First-principles data

Ag(110) (Fm-3m) deposited on ZrS3(001) (P21/m); r2SCAN+rVV10 with HSE06 band edges (remark: this method failed a lab check: a barrier's change between two metals on one substrate); electron barrier height: 0.209 eV; hole barrier height: 1.76 eV
rock-salt LaTe; r2SCAN meta-GGA; atomic volume: 34.2 Å³ per atom; vs experimental value: volume 33.32 Å³/atom (diffraction)
Cu(100) (Fm-3m)/NdAlO3(01-12) (R-3c), fit 2; r2SCAN+rVV10; shortest interatomic distance across the interface: 2.08 Å
YB6(111) (Pm-3m)/ScB12(111) (Fm-3m); r2SCAN+rVV10; interface separation energy: 3.50 J m⁻²; shortest interatomic distance across the interface: 1.69 Å; junction contact potential: -1.92 eV
LaMg(110) (Pm-3m)/LuPd(110) (Pm-3m); r2SCAN+rVV10; interface separation energy: 1.89 J m⁻²; shortest interatomic distance across the interface: 2.83 Å; junction contact potential: -0.173 eV
I4/mcm Ba3SiO5(001) on Pca21 ZrO2(100); r2SCAN+rVV10; interface separation energy: 1.31 J m⁻²; shortest interatomic distance across the interface: 1.95 Å; interface dipole barrier: -3.67 eV
PdTe(10-10) (P63/mmc)/LaSeF(10-10) (P63/mmc), fit 3; r2SCAN+rVV10; shortest interatomic distance across the interface: 2.81 Å; interface dipole barrier: 0.118 eV
BiPO4(0001) (P3121)/Ge(111) (Fd-3m); r2SCAN+rVV10; interface separation energy: 1.23 J m⁻²; shortest interatomic distance across the interface: 1.87 Å; interface dipole barrier: -0.228 eV